TiSnO4 [Pnc2, No. 30], under uniaxial strain of -2.4% in the [010] direction
functional: PBE
strain energy: 3.464 meV/atom
longitudinal stress in uniaxial tension (+) or compression (−): -3.771 GPa

nickel(II) oxide [R-3m, No. 166]
functional: PBEsol
elastic stiffness constant C44: 103.7 GPa
highest spin moment of any atom: 1.263 μB
Poisson's ratio (Voigt–Reuss–Hill average): 0.345
longitudinal sound speed in the polycrystalline material: 6.785 km s⁻¹
S-wave velocity of the polycrystalline material: 3.297 km s⁻¹
Debye temperature from elastic constants: 535.4 K
experimental value: ordered moment 2 μB (rhombohedral, for Ni, neutron diffraction), Poisson's ratio 0.278 (trigonal, single crystal, 296 K, Hill average from single-crystal constants, ultrasonic pulse), longitudinal speed of sound 6.58 km/s (trigonal, single crystal, 296 K, Hill average from single-crystal constants, ultrasonic pulse), transverse speed of sound 3.614 km/s (trigonal, single crystal, 300 K, Hill average from single-crystal constants, ultrasonic pulse), Debye temperature 579.2 K (trigonal, single crystal, 296 K, from elastic constants, ultrasonic pulse)

CdMnSeTe [R3m, No. 160], under uniaxial strain of -1% in the [0001] direction
functional: PBEsol
remark: not the ground state; doubtful
effective mass of electrons: 0.74 m_0

SrHBr [P4/nmm]
functional: LDA
atomic volume: 20.1 Å³ per atom
experimental value: volume 21.99 Å³/atom (diffraction)

fluorite-type purple gold
functional: PBEsol
DOS near E_F (about ±0.2 eV): 0.303 states/eV per atom
Fermi velocity averaged over the Fermi surface: 10.98 10⁵ m/s
Voigt–Reuss–Hill shear modulus: 41.51 GPa
isotropic Young's modulus in the Voigt–Reuss–Hill (VRH) scheme: 111.2 GPa
elastic stiffness constant C11: 154.1 GPa
elastic stiffness constant C12: 95.63 GPa

Zr2TiN3 [P2/m, No. 10]
functional: PET-MAD-S 1.6 (machine-learned potential)
bulk modulus: 225 GPa

Sr2ScReO6 [Fm-3m, No. 225], +2.25% (001) biaxial strain, out-of-plane dimension fixed
functional: PBEsol
average distance from each atom to its closest neighbor: 2.141 angstrom
min. O–1NN distance: 1.932 angstrom
maximum first-shell bond length around oxygen: 2.111 angstrom

Hf2N [P42/mnm], +2% biaxial strain in the (001) plane
functional: PBEsol
atomic volume: 15.5 Å³ per atom

MoZr2VN4 [P4mm, No. 99]
functional: LDA
DOS near E_F (about ±0.2 eV): 0.684 states/eV per atom
spin polarization around the Fermi energy: 17.29 %
highest spin moment of any atom: 0.919 μB

platinum diselenide, 2D slab, in-plane uniaxial ε = +2%, ⊥ shortest lattice translation
functional: GFN1-xTB (tight binding)
strain energy: 2.304 meV/atom
uniaxial stress as force per unit width (positive for tension): 0.929 N/m

VCo3 [I4/mmm, No. 139]
functional: PBEsol
net spin moment: 0.47 μB/atom

ZrTi2N3 [Fmmm]
functional: PBE
DOS near E_F (about ±0.4 eV): 0.389 states/eV per atom

PdNi5Sn2 [Pmm2, No. 25]
functional: PET-OMat-S (machine-learned potential)
atomic volume: 13.6 Å³ per atom

Zn2InAl3O8 [Cm, No. 8], (100) plane strained biaxially by -4.5%
functional: PBE
lattice parameter a: 17.80 angstrom
cell length b: 3.037 angstrom
c-axis length: 5.297 angstrom
mass density: 5.301 g/cm³
average distance from each atom to its closest neighbor: 1.898 angstrom
min. Al–1NN distance: 1.747 angstrom

ZnGeBr5Cl, 2D slab
functional: LAK
calculated minimum direct band gap: 2.272 eV

TaNiSi2 [Pmn2_1, No. 31], using the HfNiSi2 cell parameters
functional: PBE
remark: doubtful: a control may not isolate what it is meant to, or may not be quite as described
average distance from each atom to its closest neighbor: 2.406 angstrom
avg. NN distance at the Ta site (16 neighbors): 3.029 angstrom

InAl5N6 [Cm, No. 8]
functional: rev-vdW-DF2
remark: doubtful: it includes the strain energy of another functional's geometry
enthalpy of formation: -1.29 eV/atom

SiWO5 [I4mm]
functional: vdW-DF-cx
enthalpy of formation: -2.25 eV/atom

CdZn3S3Se [R3m, No. 160], (0001) plane strained biaxially by +2%
functional: SevenNet-0 (machine-learned potential)
atomic volume: 23.0 Å³ per atom

diopside (CaMgSi2O6) [C2/c], +2% biaxial strain in the (001) plane, other dimensions held
functional: r2SCAN
average distance from each atom to its closest neighbor: 1.740 angstrom
min. O–1NN distance: 1.599 angstrom
maximum first-shell bond length around oxygen: 1.689 angstrom

zinc-blende AlP [F-43m]
functional: HSE06+D3(BJ)
calculated minimum direct band gap: 4.216 eV
experimental value: smallest direct gap 3.62 eV (zincblende, 300 K, excitonic gap, photoluminescence)

CsPbClBr2 [P4/mmm], at 2 GPa
functional: PBE
atomic volume: 38.0 Å³ per atom

WHfCN [R3m, No. 160]
functional: MACE-MPA-0 (machine-learned potential)
Voigt–Reuss–Hill shear modulus: 114.9 GPa
isotropic Young's modulus in the Voigt–Reuss–Hill (VRH) scheme: 303.3 GPa
elastic stiffness constant C11: 434.6 GPa
elastic stiffness constant C12: 222.1 GPa
elastic stiffness constant C13: 206.3 GPa
elastic stiffness constant C33: 388.4 GPa

Fe7Co4Ni3 [P4/mmm], -2% uniaxial strain along [001]
functional: PBE
lattice parameter a: 2.724 angstrom
c-axis length: 21.72 angstrom
mass density: 8.269 g/cm³
average distance from each atom to its closest neighbor: 2.465 angstrom
min. Co–1NN distance: 2.431 angstrom
maximum first-shell bond length around cobalt: 3.010 angstrom

PdNi3Ge4 [Pm, No. 6]
functional: PBE
atomic volume: 14.5 Å³ per atom

anti-K2NiF4-type Ca4P2O
functional: PBEsol
remark: without LO-TO splitting
highest phonon wavenumber at q = 0 (without LO–TO splitting): 459 cm-1

LuFeAl [Amm2, No. 38]
functional: PBE
net spin moment: 0.51 μB/atom
experimental value: LuFeAl (MgZn2 type, P63/mmc): saturation moment per atom 0.033 μB

CsTi2CP [P4mm, No. 99]
functional: PET-MAD-S 1.6 (machine-learned potential)
bulk modulus: 45 GPa

CaH2O2 [P-3m1], +1.5% biaxial strain in the (0001) plane
functional: PBE+D3(BJ)
static dielectric constant: 9.6

AgScO2 [R-3m], on the lattice of AgFeO2
functional: PBEsol
calculated bandgap: 1.30 eV

Sc5GaN6 [P2/m, No. 10]
functional: PBEsol
enthalpy of formation: -1.75 eV/atom

BaCaSb4 [Pm]
functional: PBE
min. Ca–1NN distance: 3.322 angstrom
maximum first-shell bond length around calcium: 3.608 angstrom